Simulation summary

BiPd5 (C2/m) by r²SCAN => density 12.52 g/cm³, energy above competing phases -9 meV/atom, cohesive energy 3.99 eV/atom, states at Fermi level 0.44 per eV per atom
barite (barium sulfate) by r²SCAN => volume 14.5 Å³ per atom [lab value: volume 14.45 Å³/atom (diffraction)]
θ-CuAl2 (I4/mcm), (110) surface by GGA-PBEsol => surface energy 1.27 J/m²
Pd8CuAg5Hg2 (C2/m) by r²SCAN => net moment 0.00 μB per atom
NaAg3Ru2S6O24 (P-1) by r2SCAN+U => shear modulus 21 GPa, Young's modulus 54 GPa
AlInS2 (C2/c) by r²SCAN => net moment 0.00 μB per atom
SnSrTe2 (P-3m1) by r2SCANh => energy of formation -1.14 eV per atom
Sn3O2F2 (C2/c) by r2SCAN+rVV10 => volume 17.3 Å³ per atom
Pt4La3 (R-3), nonmagnetic calculation by r²SCAN => density 12.19 g/cm³, cohesive energy 6.16 eV/atom, states at Fermi level 0.46 per eV per atom
Mo13Sb2 (I4/mmm) by r²SCAN => volume 17.1 Å³ per atom
Re2MgN4 (Pnnm) by r2SCAN+rVV10 => shear modulus 145 GPa, Young's modulus 356 GPa
Mg27BaB48 (P-62m) by r²SCAN => energy of formation -0.16 eV per atom
Cu2Al2Te3Se (Pmn21), (010) surface by r2SCAN+rVV10 => surface energy 0.31 J/m²
Hf7AsO16 (P1) by r²SCAN => shear modulus 89 GPa, Young's modulus 227 GPa
RuRh3P3 (Pnma), (410) surface by r²SCAN => adsorption energy of F by r2SCAN -1.06 eV
AlYSi2 (P-3m1), (01-12) surface plane by r²SCAN => work function 3.68 eV
germanium dioxide (R-3m), nonmagnetic calculation by r2SCAN+rVV10 => volume 10.7 Å³ per atom [lab value: GeO2 (P42/mnm): volume 9.21 Å³/atom (diffraction)]
Pb2Ru2Zr3 (I4/mmm) by r²SCAN (remark: the magnetic order is undecided) => net moment 0.13 μB per atom
CdPdIn2Te4 (I-42m) by r2SCAN+rVV10 => density 6.01 g/cm³, cohesive energy 2.99 eV/atom, states at Fermi level 0.018 per eV per atom
La2CuGa3 (P-6m2) by r²SCAN => shear modulus 34 GPa, Young's modulus 88 GPa
Ni14TiSi (P4/mmm) by r²SCAN => largest atomic moment 0.90 μB, magnetisation 0.46 T, size of the spin polarisation at Fermi level 72 %, lead of parallel spins over the best other order 45 meV per magnetic atom
Au4Ti5 (P4/nmm) by r²SCAN => largest atomic moment 0.80 μB, magnetisation 0.00 T, size of the spin polarisation at Fermi level 0.00 %, lead of parallel spins over the best other order -9.7 meV per magnetic atom
Mn3Pb2O8 (C2/m) by r2SCAN+U => volume 13.3 Å³ per atom
dibarium nitride (R-3m) by vdW-DF-cx => volume 33.2 Å³ per atom [lab value: volume 35.03 Å³/atom (293 K, diffraction)]